DFT results

## B2 CoGa (space group Pm3̄m), [001] axis strained uniaxially by +1.2%
PET-OMAD-S (machine-learned potential) results
volume: 11.5 Å³ per atom
lab value: unstrained CoGa (Pm-3m): volume = 11.98 Å³/atom (diffraction)

## RuCo₂GeSi₂ (space group Amm2), [001] axis strained uniaxially by +1%
DFT (PBEsol) results
remark: doubtful: the average over energy may be far from the value at the Fermi level itself, and can even change the other way
density of states within about 0.2 eV of the Fermi level: 0.604 states/eV per atom

## YCu₂Si₂ (space group I4/mmm), at a pressure of 16 GPa
PBEsol+SOC results
density of states within about 0.2 eV of the Fermi level: 0.222 states/eV per atom

## Ti₂SnSe₆ (space group P3̄1m), at a pressure of 0.5 GPa
TPSS results
density of states within about 0.2 eV of the Fermi level: 0.317 states/eV per atom

## La₂Y₂Ge₂O (space group I4/mmm)
r2SCAN meta-GGA results
lowest optical phonon at the zone centre (negative if imaginary): 81.23 cm⁻¹

## CdSnHg4Zn2Te8 (space group Cm)
PET-OMat-S (machine-learned potential) results
volume: 35.2 Å³ per atom

## VNb₂Si₂C₅ (space group P3m1)
vdW-DF2 results
volume: 12.8 Å³ per atom

## MgGeSi₂N₄ (space group I4̄)
r2SCAN meta-GGA results
lattice constant a: 4.813 Å
lattice constant c: 7.863 Å
density: 3.814 g/cm³
mean distance to the nearest neighbour: 1.867 Å

## Ni₃CuAl₂ (space group P3m1)
r2SCAN meta-GGA results
lattice constant a: 2.635 Å
lattice constant c: 11.78 Å
density: 6.879 g/cm³
mean distance to the nearest neighbour: 2.451 Å
shortest distance from Ni to its first shell of neighbours: 2.433 Å
longest distance from Ni to its first shell of neighbours: 2.635 Å

## Y₅N₃O₃ (space group Pmm2)
DFT (PBEsol) results
formation energy: -2.30 eV per atom

## MgPbSnS₃ (space group P3m1)
DFT (PBEsol) results
remark: without LO-TO splitting
highest zone-center phonon frequency: 275 cm⁻¹

## HfSeHBr (space group R3m)
vdW-DF2 results
calculated smallest direct gap: 2.149 eV

## Ga₃N₂Sb (space group R32)
HSE06 hybrid DFT results
calculated band gap: 1.76 eV

## C12H20CoN2O12 (space group C2/m)
rVV10 results
remark: without LO-TO splitting
highest zone-center phonon frequency: 3365 cm⁻¹

## Cd₃HgSeS₃ (space group P1)
r2SCAN meta-GGA results
volume: 26.5 Å³ per atom

## tetradymite-type Sb₂SeTe₂ (space group R3̄m), (112̄0)-plane biaxial strain: -1%
r²SCAN+D3(BJ) results
strain normal to the (11-20) plane: 0.483 %

## Sr₂CuP₂O₈ (space group C2/m)
HLE17 results
largest spin moment on one atom: 0.583 μB

## molybdenum(IV) oxybromide (space group C2/m), at a pressure of 2 GPa
rev-vdW-DF2 results
calculated band gap: 0.00 eV

## VNi₇ (space group Fm3̄m)
DFT (PBEsol) results
calculated band gap: 0.00 eV

## CaLaAgS2Se (space group Cmcm)
AM05 results
hole mass (harmonic mean over directions): 0.905 m_e

## GeSnSeTe (space group P6₃mc)
HSE06 hybrid DFT results
calculated smallest direct gap: 1.159 eV
hole mass (harmonic mean over directions): 0.448 m_e

## Sc₄PtAu₂Ga (space group R3̄m), with the lattice vectors of Sc₄PtCu₂Ga
r2SCAN meta-GGA results
elastic constant C33: 255.5 GPa
elastic constant C44: 44.28 GPa
Poisson's ratio (Hill average): 0.355
longitudinal speed of sound in a polycrystal: 4.695 km/s
transverse speed of sound in a polycrystal: 2.223 km/s
elastic Debye temperature: 286.4 K

## Sc₂Ru₃Co (space group R3̄m)
DFT-LDA results
elastic Debye temperature: 376.1 K

## CrGa₂As₂ (space group Ibam)
SevenNet-0 (machine-learned potential) results
shear modulus (Hill average): 27.82 GPa
Young's modulus (Hill average): 75.20 GPa
Poisson's ratio (Hill average): 0.352
longitudinal speed of sound in a polycrystal: 4.306 km/s
transverse speed of sound in a polycrystal: 2.059 km/s
elastic Debye temperature: 266.7 K

## Mg₄SnSiO₈ (space group P3m1)
HSE06 hybrid DFT results
calculated smallest direct gap: 4.788 eV

## RbB₃S₅ (space group P1)
HSE06 hybrid DFT results
calculated smallest direct gap: 3.621 eV

## weberite-type La₃NbO₇ (space group Pnma)
r2SCAN meta-GGA results
hole mass (harmonic mean over directions): 2.614 m_e

## FePd₄Ni₄ (space group C2/m), (100)-plane biaxial strain: +1%
DFT (PBEsol) results
volume: 12.7 Å³ per atom

## Y2FeC (space group Immm), spins alternating (110) planes
DFT-LDA results
net magnetic moment: 0.00 μB per atom

## CsScH2P2O8 (space group P21/c), +4.5% uniaxial strain along [100]
TASK results
mean electron effective mass: 5.51 electron masses

## GaTaO4 (space group P21212)
HSE06 hybrid DFT results
energy relative to the P2/c order: 45.02 meV/atom

## In2CoNiSn2 (space group R3m)
PBEsol+DMFT results
largest lasting moment of a d shell in the paramagnet: 0.208 μB
largest instantaneous moment of a d shell: 1.359 μB
mass enhancement of the quasiparticles: 1.273